[PBE+U] K2LiFe3F12 in C2/m: highest spin moment of any atom = 4.420 μB
[HSE06 hybrid DFT] Cs2AgCrCl6 in P-3m1, +2% uniaxial strain along [11-20]: highest spin moment of any atom = 3.014 μB
[PBE+U] CsW2CrO7 in P21, No. 4: highest spin moment of any atom = 3.770 μB
[MS2] ReAg2Cl6 in R-3: highest spin moment of any atom = 2.316 μB
[HSE06 hybrid DFT] PbMnCl6 in Pmma, on the lattice of PbTiCl6: highest spin moment of any atom = 4.018 μB
[PBE+U] Na2CoFeF7 in Imma, No. 74: highest spin moment of any atom = 4.410 μB
[DFT (PBE)] K2MgCrF6 in I4/mmm, No. 139, P = 10 GPa: highest spin moment of any atom = 3.669 μB
[DFT (PBE)] Ta2Mo2Se5Te3 in P3m1, No. 156: highest spin moment of any atom = 0.000 μB
[DFT (PBEsol)] Fe3SeO6 in R3, on the lattice of Fe3SO6: highest spin moment of any atom = 3.602 μB
[WC] VSe in Cmcm: highest spin moment of any atom = 2.252 μB
[LDA (VWN)] ZnNiO2 in R-3m, No. 166, cell parameters taken from CdNiO2: highest spin moment of any atom = 1.504 μB
[PBE+U] K2Fe2V4O13 in C2/m, No. 12: highest spin moment of any atom = 4.300 μB
[DFT (PBE)] SrCaZrMnO6 in Pmmm, No. 47: highest spin moment of any atom = 2.639 μB
[r2SCAN meta-GGA] Li2MnN2O8 in P4bm, No. 100: highest spin moment of any atom = 2.460 μB
[HSE06 hybrid DFT] MnO2 in Fd-3m: highest spin moment of any atom = 2.731 μB [experiment: MnO2 (rutile, P42/mnm): ordered moment 2.34 μB (for Mn, neutron scattering)]
[PBE+U] Fe4TiGeO8 in I-4m2, No. 119: highest spin moment of any atom = 3.730 μB
[PBE+U] Ag8MnO6 in R-3, No. 148: highest spin moment of any atom = 3.310 μB
[DFT (PBE)] ScV5Si5 in C2/m, No. 12: highest spin moment of any atom = 0.000 μB
[DFT (PBE)] MnSn3Te4 in Pm-3m: highest spin moment of any atom = 4.435 μB
[PBE+U] PtFeBO4 in Pnma, No. 62: highest spin moment of any atom = 4.270 μB
[HSEsol] VTe2, sheet: highest spin moment of any atom = 1.362 μB
[HSE06 hybrid DFT] iron antimonate in F222, No. 22: highest spin moment of any atom = 4.010 μB
[PBE+U] Ni2InSb3O8 in Ama2, No. 40: highest spin moment of any atom = 1.790 μB
[LDA+U] ZnNiFe4O8 in R3m, No. 160: highest spin moment of any atom = 4.192 μB
[PW91] MgNiO2 in Fd-3m, No. 227, cell parameters taken from FeNiO2: highest spin moment of any atom = 1.549 μB
[PBE+U] RbK2Cr8O17 in Cm: highest spin moment of any atom = 2.810 μB
[rev-vdW-DF2] FeOCl in P2/c: highest spin moment of any atom = 3.553 μB
[PBE+U] FeZnTi2O6 in P1, No. 1: highest spin moment of any atom = 3.730 μB
[rSCAN] ScRuNi2O6 in R3, No. 146 (remark: not the ground state): highest spin moment of any atom = 1.927 μB
[PBE+D3(BJ)+U] LaCeBr6 in P-6, No. 174, uniaxial strain ∥ [11-20]: +1%: highest spin moment of any atom = 0.990 μB
[HSE06 hybrid DFT] MgCoO2 in R-3m, No. 166, P = 6 GPa: highest spin moment of any atom = 2.614 μB
[DFT (PBEsol)] double perovskite La2CrFeO6 in R-3, No. 148, uniaxial strain ∥ [1-100]: -3%: highest spin moment of any atom = 3.754 μB, strain energy = 0.512 meV atom⁻¹, tension-positive uniaxial stress = -1.981 GPa